Calculated properties

Cs2HgPdF6 [I4/mmm], no spin by r2SCAN => ρ 5.89 g/cm^3, cohesive energy (E_coh) 3.28 eV atom⁻¹
U2WC3 [P63/mmc] by r2SCAN (remark: the magnetic order is undecided) => maximum local magnetic moment 0.99 μ_B, saturation magnetization 0.00 T, magnitude of the spin polarisation P at the Fermi energy 0.0 %, E(lowest non-FM order) − E(FM) -2 meV per magnetic atom
Si(NH3)H4 [Cm] by r²SCAN+rVV10 => calculated minimum direct band gap 5.17 eV
GaFeLi2O4 [Pc] by r²SCAN+U => magnetic moment 0.00 μB per atom
Mo5Li4O10 [P-1] by r²SCAN+U => calculated bandgap energy 1.20 eV
CeHg2 [P6/mmm] by PBE => volume 25.4 A^3/atom; vs measured: volume 24.96 Å³/atom (diffraction)
BP3N6 [P21] by r2SCAN => ρ 3.46 g/cm^3, decomposition energy (negative if stable) 211 meV per atom, cohesive energy (E_coh) 4.91 eV atom⁻¹
FeMn4Sb4 [Imm2] by r2SCAN => formation energy per atom -0.12 eV atom⁻¹